DFT results

| crystal | space group | system | functional | calculated band gap [eV] | lab value |
|---|---|---|---|---|---|
| TaTi₂CoSi₄ | Pmmm, no. 47 | - | DFT (PBEsol) | 0.00 | - |
| HfZrN₂ | P6̄m2, no. 187 | P6̄m2 configuration, 50% heteroatomic pairs | AM05 | 0.00 | - |
| brizziite (NaSbO₃) | - | - | HSE06@PBE | 4.53 | band gap 3.6 eV (ilmenite) |
| HfZr₂O₆ | P3̄m1, no. 164 | - | rSCAN | 3.96 | - |
| PdS2 | P-3m1 | at 3 GPa | optB88-vdW | 0.00 | PdS2 (Pbca) at ambient pressure: band gap 0.8 eV (powder, upper end of quoted experimental range 0.7-0.8 eV) |
| Pb₄SeSTe₂ | P2/m, no. 10 | - | DFT (PBEsol) | 0.38 | - |
| LaAlO3 | Imma | -2% biaxial strain in the (001) plane | DFT (PBEsol) | 3.57 | unstrained LaAlO3 (perovskite): band gap 5.6 eV (d-state bandgap) |
| CrHf4NbN6 | P-3m1 | +2.4% uniaxial strain along [0001] | HSEsol | 0.00 | - |
| Ga₂TeSe | - | two-dimensional structure | DFT (r2SCAN) | 1.77 | - |
| WMoAl₁₀ | P312, no. 149 | applied [112̄0]–[11̄00] shear of +3.38% | BLYP | 0.00 | - |
| TiFePdSi₂ | I4̄m2, no. 119 | in the ZrFePdSi₂ lattice | DFT (PBEsol) | 0.00 | - |
| Pd3PtSe4S4 | P-1 | - | DFT (PBE) | 0.00 | - |